PET-MAD-S 1.6 (machine-learned potential) run on MgLaY in I4mm finished: elastic constant C44 = 32.71 GPa, Poisson's ratio (Voigt–Reuss–Hill average) = 0.278, isotropic aggregate V_P = 3.606 km/s, transverse wave speed c_T in a polycrystalline solid = 2.000 km/s, Debye temperature from elastic wave velocities = 209.5 K
rev-vdW-DF2 run on GaAlSb2 in Pmn21 (remark: doubtful: it includes the strain energy of another functional's geometry) finished: formation enthalpy = -0.1 eV per atom
HISS+SOC run on LaScP(100) slab in No. 139, d_slab = 6.3 Å finished: computed bandgap energy = 0.0 eV
r²SCAN run on ScGeO in No. 129 finished: cell volume per atom = 16 Å^3/atom
r²SCAN run on MnS in No. 36 finished: maximum local spin moment = 4.160 Bohr magnetons; vs lab value: MnS (α, Fm-3m): ordered moment = 5 μB (for Mn, 4.2 K)
LDA run on Ti3Mn4Cr in No. 229 (remark: doubtful: the smearing may have much effect on the result) finished: total magnetic moment per atom = 0.0 Bohr magnetons per atom
LDA run on Ca6Sn2NS in Fm-3m finished: electronic density of states near the Fermi level (within about 0.4 eV) = 0.516 states/eV per atom
LDA run on CuSiAsS(11-20) slab in No. 160, d_slab = 9.4 Å finished: computed bandgap energy = 0.3 eV
r²SCAN run on Au4Ag3Cd2 in No. 12 finished: Cd–neighbour distance averaged over the 12 closest atoms = 2.937 angstrom
HSE run on W2MoVTe8 in No. 25, Ga-for-W substitution (site 1 of 2), 1 out of 4 finished: net spin magnetic moment per cell = 2.995 Bohr magnetons, maximum local spin moment = 1.878 Bohr magnetons
r2SCAN+SOC run on FePd4 in No. 87 finished: total magnetic moment per atom = 0.9 Bohr magnetons per atom
TM run on BiGaTeO6 in No. 149 finished: computed bandgap energy = 2.6 eV; vs lab value: band gap = 3.49 eV (298 K, UV-vis diffuse reflectance)